DFT results

crystal; symmetry; case; experimental value; method; volume [Å³ per atom]
Cu3TaAs2I2; No. 35; -; -; GGA-PBE; 26
La2TiScO6; No. 123; -; -; PET-OMat-S (machine-learned potential); 13
NbWMo2Se8; Pmm2; -1.5% biaxial strain in the (010) plane; -; rev-vdW-DF2; 21
AlBP2; No. 115; -; -; PET-OMat-S (machine-learned potential); 16
silicon carbide; No. 194; -; SiC (R3m): volume = 10.33 Å³/atom (diffraction); PET-OMAD-S+D3(BJ) (machine-learned potential); 15
WTi3Se5Te3; P3m1; at 1 GPa; -; rVV10; 24
Mg3HgTe4; No. 160; -; -; MACE-MPA-0 (machine-learned potential); 35
Pt2InP; No. 31; uniaxial strain ε = +2% along [001]; -; PET-OMAD-S (machine-learned potential); 17
Nb2RuIrO8; No. 65; uniaxial strain ε = +3% along [010]; -; GGA-PBE; 12
BSCCO-2212 (Bi2Sr2CaCu2O8); No. 139; at p = 4.5 GPa; -; PBE+D3(BJ); 14
Al8O8TeSe3; No. 12; at p = 2.5 GPa; -; PET-OMAD-S (machine-learned potential); 15
strontium sulfite; No. 11; -; -; GGA-PBEsol; 14
TaSi4C5; No. 160; -; -; PET-OMat-S (machine-learned potential); 11
BaSnO2; No. 99; -; -; PBE+D3; 19
In3Cu5O4; No. 6; -; -; GGA-PBE; 17
Sn3Ge3N8; No. 6; +2.25% isotropic strain within the (001) plane; -; PET-OMAD-S (machine-learned potential); 15